DFT results

GGA-PBEsol run on Sr2HfPbO6 (space group P4/mmm) finished: elastic constant C44 = 64.41 GPa, highest zone-centre vibration of the computed cell = 793.5 cm⁻¹
r2SCAN+D3(BJ) run on CdI2-type hafnium(IV) sulfide finished: volume = 22.2 Å³/atom
GGA-PBEsol run on delafossite AgRhO2 (space group R-3m), point defect Mn_Ag, 25% Mn (remark: doubtful: the moment doesn't fit the electron count, so bands are partly filled on this k-mesh) finished: net spin moment of the cell = 4.346 μB, largest spin moment on one atom = 3.864 μB
GGA-PBEsol run on Mg14SnSb (space group Amm2), point defect Sb_Mg^0 (site 5 of 7), 32-atom cell, from the pure elements (remark: doubtful) finished: defect formation energy = -0.33 eV
GGA-PBEsol run on La4N3H2F (space group P2/m) finished: energy of formation = -1.57 eV/atom
LDA run on LaNiSi(110) surface (space group I41md), 5.8 Å film finished: work function = 3.52 eV
GGA-PBEsol run on PdNi3 (space group P21/m) finished: density of states within about 0.2 eV of the Fermi level = 1.636 states/eV per atom, spin polarisation near the Fermi level = -78.83 %, largest spin moment on one atom = 0.697 μB
HSE06@PBE run on ordered Ga0.2Al0.8As (space group Imm2) finished: calculated band gap = 2.07 eV
GGA-PBEsol run on CdAl2Se4 (space group Fd-3m) finished: calculated widest gap near the Fermi level = 1.379 eV, calculated gap between filled and empty levels = 1.379 eV; vs observed: CdAl2Se4 (I-4): band gap 3.08 eV (13 K, optical energy gap)
MACE-MPA-0 (machine-learned potential) run on Bi2Sb2Te5Se (space group Cm) finished: bulk modulus = 20 GPa
r²SCAN run on GeSiCSn (space group R3m) finished: volume = 18.5 Å³/atom
GGA-PBE run on ordered InP0.5Sb0.5(11-20) surface (space group P3m1), 6.7 Å film finished: mean distance to the nearest neighbour = 2.635 Å, distance between the film's outermost nuclei = 5.251 Å, shortest distance between two atoms = 2.533 Å
MACE-MPA-0 (machine-learned potential) run on Cr2SbTe(11-20) surface (space group P-6m2), 4.0 Å film finished: surface energy = 0.46 J/m2
GGA-PBEsol run on MgZn2O3 (space group P31m), point defect Ag_Mg, 1 in 6 finished: lattice constant a = 5.644 Å, lattice constant c = 5.234 Å, mean distance from the doped site to its 4 nearest neighbours = 2.201 Å, change in volume per atom = 1.502 %
GGA-PBE run on GeSi3 (space group Pmn21), (100) surface, 5.9 Å film, hydrogen-capped finished: ionization energy = 5.18 eV
GGA-PBE run on Rb2HfI2Cl4 (space group I4/mmm) finished: hole mass (harmonic mean over directions) = 1.536 m_e